First-principles data

According to HSE06@PBE, Cd6S3Se2Te (space group Cm) (-1.5% strain applied along the [001] axis) has a calculated minimum direct energy gap of 1.335 eV.
According to HSE06@PBE, cubic perovskite calcium hafnium oxide has a calculated minimum direct energy gap of 5.760 eV.
According to PBEsol, BiAl3O6 (space group R3) has a calculated minimum direct energy gap of 2.750 eV.
According to PBE+D4, indium(II) telluride (InTe) (space group P-6m2) (under biaxial strain of -0.75% in the (0001) plane) has a calculated minimum direct energy gap of 0.333 eV. In experiments on unstrained InTe (tetragonal TlSe-type, I4/mcm), the band gap is 0.4 eV (77 K, scanning tunnelling spectroscopy).
At the vdW-DF level, CaVAsO6 (space group Cm) shows a calculated minimum direct energy gap of 2.241 eV.
At the PBE0 level, Ga2SbAs (space group Pmn2_1) shows a calculated minimum direct energy gap of 1.389 eV. In the lab, GaAs0.5Sb0.5 (alloy, F-43m) shows a band gap of 0.81 eV.
According to r2SCAN, CGeSi14 (space group P-4m2) has a calculated minimum direct energy gap of 0.301 eV.
At the HSE06 level, NaBaCeAsO6 (space group F-43m) (under biaxial strain of -1.5% in the (001) plane) shows a calculated minimum direct energy gap of 3.828 eV.
At the WC level, wurtzite aluminium arsenide (space group P6_3mc) (under biaxial strain of +3.6% in the (10-10) plane) shows a calculated minimum direct energy gap of 1.142 eV. In the lab, unstrained AlAs (cubic, F-43m) shows a smallest direct gap of 2.95 eV.
According to optB88-vdW, HfZrO4 (space group Pc) has a calculated minimum direct energy gap of 3.893 eV.
According to HSE06@PBE, tin(IV) nitride (Sn3N4) (space group I-43d) has a calculated minimum direct energy gap of 1.023 eV. When Sn3N4 (Fd-3m) is measured, the band gap is 1.6 eV (powder, soft X-ray absorption and emission spectroscopy).
According to HSE06@PBE, antiperovskite Li3OF (space group Pm-3m) has a calculated minimum direct energy gap of 7.338 eV.